Calculations on Co3Ni (P2/m) (+1% uniaxial strain along [001]) with DFT (PBEsol) yield an a of 4.251 Å, a unit-cell parameter b of 2.444 Å, a c of 8.008 Å, a crystallographic density Dx of 9.399 g/cc, a mean NN distance of 2.436 Å and a shortest Ni nearest-neighbour distance of 2.442 Å.
With DFT (r2SCAN), we obtain for rhombohedral PdAu2In3 (R3m, No. 160) an a of 4.542 Å, a c of 22.31 Å, a crystallographic density Dx of 10.56 g/cc, a mean NN distance of 2.730 Å, a shortest In nearest-neighbour distance of 2.692 Å and a maximum first-shell bond length around indium of 3.387 Å.
Calculations on NbWO4 (Cmmm) (+2.25% uniaxial strain along [001]) with DFT (PBE) yield an a of 6.997 Å, a unit-cell parameter b of 7.057 Å, a c of 2.861 Å, a crystallographic density Dx of 8.011 g/cc, a mean NN distance of 2.010 Å and a shortest W nearest-neighbour distance of 1.974 Å.
Calculations on Ag12Sn3Sb (Pmm2) (+1% uniaxial strain along [100]) with DFT (PBEsol) yield an a of 4.801 Å, a unit-cell parameter b of 5.947 Å, a c of 10.26 Å, a crystallographic density Dx of 10.05 g/cc, a mean NN distance of 2.919 Å and a shortest Sb nearest-neighbour distance of 2.965 Å.
Calculations on CuAu-ordered Ga2PAs (+1.6% biaxial strain in the (001) plane) with DFT (PBE) yield an a of 4.040 Å, a c of 5.551 Å, a crystallographic density Dx of 4.497 g/cc, a mean NN distance of 2.436 Å, a shortest Ga nearest-neighbour distance of 2.422 Å and a maximum first-shell bond length around gallium of 2.480 Å.
Calculations on monoclinic Sn4S5Se2Te (Cm, No. 8) (+2.25% biaxial strain in the (001) plane) with DFT (r2SCAN) yield an a of 13.35 Å, a unit-cell parameter b of 7.783 Å, a c of 7.581 Å, a crystallographic density Dx of 4.744 g/cc, a mean NN distance of 2.646 Å and a shortest Sn nearest-neighbour distance of 2.579 Å.
Calculations on VNbS4 (Cmmm) (+2% biaxial strain in the (001) plane) with DFT (PBE) yield an a of 8.471 Å, a unit-cell parameter b of 8.548 Å, a c of 3.274 Å, a crystallographic density Dx of 3.812 g/cc, a mean NN distance of 2.384 Å and a shortest Nb nearest-neighbour distance of 2.425 Å.
Calculations on SbVAs2F2 (P-6m2) with PBE+D3(BJ) yield an a of 2.999 Å, a c of 12.78 Å, a crystallographic density Dx of 6.014 g/cc, a mean NN distance of 2.512 Å, a shortest F nearest-neighbour distance of 2.422 Å and a maximum first-shell bond length around fluorine of 2.422 Å.
Calculations on Ba2Ta2O7 (Imma) (+0.75% biaxial strain in the (010) plane) with DFT (r2SCAN) yield an a of 7.710 Å, a unit-cell parameter b of 10.63 Å, a c of 8.042 Å, a crystallographic density Dx of 7.542 g/cc, a mean NN distance of 2.088 Å and a shortest Ta nearest-neighbour distance of 1.941 Å.
Calculations on WMoN2 (Pmm2) (+0.75% uniaxial strain along [100]) with DFT (r2SCAN) yield an a of 2.882 Å, a unit-cell parameter b of 2.864 Å, a c of 4.961 Å, a crystallographic density Dx of 12.48 g/cc, a mean NN distance of 2.172 Å and a shortest Mo nearest-neighbour distance of 2.188 Å.
Calculations on monoclinic Li2Mn2Nb2O9 (C2/c, No. 15) with PBE+U yield an a of 9.263 Å, a unit-cell parameter b of 5.045 Å, a c of 14.26 Å and a ∠(a, c) of the conventional cell of 94.80 deg.
With DFT (PBE), we obtain for orthorhombic Pb3Se2Te (Immm, No. 71) (-0.8% uniaxial strain along [010]) an a of 4.476 Å, a unit-cell parameter b of 6.308 Å, a c of 13.45 Å, a crystallographic density Dx of 7.936 g/cc, a mean NN distance of 3.116 Å and a shortest Pb nearest-neighbour distance of 3.100 Å.
With DFT (PBE), we obtain for cubic Tb4NiCd (F-43m, No. 216) an a of 13.54 Å. Measurements on Tb4NiCd (F-43m) find a = 13.534 Å (Guinier powder X-ray diffraction).
Calculations on NbW4C5 (P-6m2) with DFT (PBEsol) yield an a of 2.921 Å, a c of 14.20 Å, a crystallographic density Dx of 14.06 g/cc and a mean NN distance of 2.189 Å.
Calculations on orthorhombic PbPdO2 (Imma, No. 74) (-0.75% uniaxial strain along [001]) with DFT (PBE) yield an a of 5.530 Å, a unit-cell parameter b of 9.628 Å, a c of 4.740 Å, a crystallographic density Dx of 9.097 g/cc, a mean NN distance of 2.140 Å and a shortest O nearest-neighbour distance of 2.060 Å. Measurements on PbPdO2 (Imma) find a = 5.463, b = 9.46, c = 4.66 Å (diffraction, on the paper's own axes).
With DFT (PBEsol), we obtain for tetragonal Ba2TiMoO6 (P4/mmm, No. 123) an a of 3.990 Å, a c of 8.055 Å, a crystallographic density Dx of 6.663 g/cc, a mean NN distance of 2.156 Å, a shortest Ti nearest-neighbour distance of 1.995 Å and a maximum first-shell bond length around titanium of 2.000 Å.